Calculated properties

[r2SCAN meta-GGA] Li₇TaO₆ [R3], under biaxial strain of +2.4% in the (0001) plane: volume = 9.4 Å³/atom
[r2SCAN+D3(BJ)-ATM+SOC] copper aluminium ditelluride (CuAlTe₂) [Pm], pressurized to 1 GPa: volume = 25.4 Å³/atom
[DFT (PBEsol)] ordered Hf₀.₇₅Zr₀.₂₅Se₂ [P2/m]: volume = 24.3 Å³/atom
[SevenNet-0+D3(BJ) (machine-learned potential)] silver tetrachloroaurate (AgAuCl₄) [C2/c]: volume = 23.9 Å³/atom [experiment: volume = 24.88 Å³/atom (diffraction)]
[PET-OMat-S (machine-learned potential)] Mn2FePt9 [P-3m1]: volume = 15.0 Å³/atom
[r2SCAN meta-GGA] Hf₂Al [I4/mcm]: volume = 20.2 Å³/atom
[MS1] Li2PdH6 [Fm-3m]: volume = 8.1 Å³/atom
[DFT (PBEsol)] Sn₅Se₇ [C2/m]: volume = 26.0 Å³/atom
[rVV10] TaGaSeCl4 [C2], -3% uniaxial strain along [100]: volume = 26.7 Å³/atom
[AM05] Cs2MoOBr5 [I4mm], +3% biaxial strain in the (001) plane: volume = 35.6 Å³/atom
[HSE06 hybrid DFT] Ta₃MoGe₂C₂ [P3m1]: volume = 13.8 Å³/atom
[r2SCAN meta-GGA] Mg2WO5 [Cmcm]: volume = 12.0 Å³/atom
[DFT (PBEsol)] TiSi₃O₈ [C2/m]: volume = 8.5 Å³/atom
[r2SCAN+rVV10] LuO₃ [Cmcm], under biaxial strain of -1% in the (001) plane: volume = 10.9 Å³/atom
[r2SCAN+SOC] Y4PAsBi2 [P2/m]: volume = 27.3 Å³/atom
[SG4] Zr₂Pd₂LiAg [Amm2]: volume = 17.2 Å³/atom